First-principles data

tantalum niobium titanium nitride TaNbTiN3 in #189; DFT-PBEsol; N(E) within ~0.4 eV of E_F 0.256 states/eV per atom; energy relative to the P-6 ordering -3.590 meV atom⁻¹
tin vanadium phosphide Sn3V3P8 in #174, external pressure of 1 GPa; DFT-PBE; N(E) within ~0.4 eV of E_F 0.571 states/eV per atom; spin polarization near E_F 21.24 %; largest single-site spin moment (m_max) 0.747 Bohr magnetons
Ge2S3Se in P3m1; r2SCAN+rVV10; N(E) within ~0.4 eV of E_F 0.117 states/eV per atom
Ti6AlSiC4 in #187; DFT-r2SCAN; N(E) within ~0.4 eV of E_F 0.294 states/eV per atom
potassium cobalt fluoride KCoF3 in #123, external pressure of 1.5 GPa; DFT-PBEsol; N(E) within ~0.4 eV of E_F 0.686 states/eV per atom; largest single-site spin moment (m_max) 2.628 Bohr magnetons; vs expt.: KCoF3 (P4/mmm) at ambient pressure: ordered moment = 3.33 μB (powder, for Co, neutron diffraction)
titanium tantalum carbide TiTaC in #74, (001)-plane biaxial strain: +0.75%; DFT-PBEsol (remark: doubtful: the average over energy may be far from the value at the Fermi level itself, and can even change the other way); N(E) within ~0.4 eV of E_F 0.623 states/eV per atom
copper vanadium antimonide Cu3V2Sb4 in #194, -2.25% [1-100] uniaxial strain; rSCAN; N(E) within ~0.4 eV of E_F 0.430 states/eV per atom
AgCuAs2S2 in #31, -1.5% [100] uniaxial strain; PBE+D3(BJ); N(E) within ~0.4 eV of E_F 0.076 states/eV per atom